DFT results

DFT-LDA run on RuPtPdNi5 in P4/mmm finished: DOS within ~0.2 eV of EF = 1.486 states/eV per atom
HSE run on CsLiZrF₆ in No. 149, +1.5% biaxial strain in the (0001) plane finished: a = 5.588 Å, lattice constant c = 6.437 Å, density = 3.292 g/cm3, average nearest-neighbour interatomic distance = 2.139 Å, shortest center-to-vertex distance in the Li coordination polyhedron = 2.101 Å, distance from Li to its farthest first-shell neighbor = 2.101 Å
SevenNet-l3i5 (machine-learned potential) run on Sr₂Ta₂O₇ in No. 36, +3% biaxial strain in the (001) plane finished: volume per atom = 15.0 A^3/atom; vs lab value: unstrained Sr2Ta2O7 (Cmc21): volume = 13.84 Å³/atom (diffraction)
GGA-PBEsol run on V2P in Pnma finished: computed band-gap energy = 0.00 eV
SOGGA run on Hg₃Zn₅S₅Se₃ in No. 156, -0.5% biaxial strain in the (0001) plane finished: volume per atom = 22.2 A^3/atom
MACE-MPA-0 (machine-learned potential) run on Al₂Ga₂SnO₈ in No. 12 finished: lowest zone-center optical phonon frequency (negative if imaginary) = 122.1 cm⁻¹
HSE06+D3(BJ) run on 1T-TiTe2 in P-3m1 finished: volume per atom = 24.4 A^3/atom; vs lab value: volume = 26.76 Å³/atom (diffraction)
r²SCAN run on NbWRu2Ni4Si10 in C2, at 3 GPa finished: a = 5.540 Å, b = 16.51 Å, lattice constant c = 5.538 Å, density = 6.522 g/cm3, average nearest-neighbour interatomic distance = 2.360 Å, shortest center-to-vertex distance in the W coordination polyhedron = 2.434 Å